| Compound | Space group | System | Method | Remark | Result | lab value |
|---|---|---|---|---|---|---|
| TiSrF$_{5}$ | C2/c | under an applied pressure of 1.5 GPa | r2SCAN | - | computed electronic band gap 0.90 eV | - |
| Al$_{4}$NP$_{3}$ | P$\bar{4}$m2 | at the lattice parameters of Ga$_{4}$NP$_{3}$ | r2SCAN | - | mean distance to the closest neighbouring atom 2.230 angstrom; mean distance between the aluminum site and the 4 closest atoms 2.268 angstrom | - |
| HfSrO$_{3}$ | Cmcm | ε$_{biax}$ = +3% in the (010) plane | r2SCAN | - | unit cell dimension a 8.374 angstrom; cell length b 8.070 angstrom; c-axis length 8.429 angstrom; ρ 7.325 g cm⁻³; mean distance to the closest neighbouring atom 2.202 angstrom; shortest Hf nearest-neighbour distance 2.055 angstrom | unstrained HfSrO3 (orthorhombic perovskite, Pnma): density 7.6 g/cm³ |
| wurtzite InP | P6$_{3}$mc | - | r2SCAN0 | - | cell volume per atom 25.3 Å3/atom | InP (F-43m): volume 25.03 Å³/atom (diffraction) |
| LaPt2PdSi2 | P-3m1 | - | r2SCAN | - | ρλ along the c-axis 120.8 10⁻¹⁶ Ω m² | - |
| AlFe$_{2}$Zr$_{2}$ | Immm | uniaxially strained by -1.5% along [100] | SevenNet-l3i5 (machine-learned potential) | - | lowest ω$_{opt}$(Γ) (< 0 if imaginary) 126.4 1/cm | - |
| Zn5SSe4 | R3m | +2.4% biaxial strain in the (11-20) plane | r2SCAN | without LO-TO splitting | ω$_{max}$(Γ) 302 1/cm | - |
| Ru$_{3}$NbTa | Cmcm | - | MS-PBEl | - | mean density of states in a window of roughly ±0.2 eV centred on E$_{F}$ 0.621 states/eV per atom | - |
| AlCuSiO$_{4}$ | Imma | - | MACE-MPA-0 (machine-learned potential) | - | cell volume per atom 9.7 Å3/atom | - |
| IrRuSrO$_{6}$ | P312 | - | r2SCAN | doubtful; without LO-TO splitting | ω$_{max}$(Γ) 658 1/cm | - |
| AlZn$_{3}$Rh$_{4}$ | I4/mmm | - | SevenNet-l3i5 (machine-learned potential) | - | bulk modulus B$_{0}$ 184 GPa | - |
| Sr2Ag | Pnnm | at 1 GPa | AM05 | - | mean density of states in a window of roughly ±0.2 eV centred on E$_{F}$ 0.624 states/eV per atom | - |